First-principles data

At the r2SCAN level, Ni4CuO5 [C2/m] shows a cell volume per atom of 9.2 Å³ per atom. At the r2SCAN+rVV10 level, PdSrS2 [Cmcm] shows a calculated density of 4.66 g/cm3, a ΔE vs. competing phases of 103 meV atom⁻¹ and a cohesive energy E_c of 4.51 eV per atom. At the r2SCANh level, SnLa3LiS7 [P6_3] shows a net magnetic moment μ of 0.00 Bohr magnetons per atom. At the r2SCAN level, Ti3In2TeO12 [Cmm2] shows a compression modulus of 199 GPa. At the DD-r2SCANH with spin-orbit coupling level, tin monoselenide [Cmc2_1] shows a theoretical energy band gap of 0.94 eV. In the lab, SnSe (orthorhombic layered, Pnma) shows a band gap of 0.98 eV (80 K, optical absorption). According to r2SCAN+rVV10, CsBa2Bi [R-3m] has a ΔH_f of -0.60 eV per atom. At the r2SCAN level, HfSc4SrN6 [P-3m1] shows a ΔH_f of -1.90 eV per atom. At the r2SCAN+U level, BaFe2(PO4)2 [P1] shows a calculated density of 4.51 g/cm3.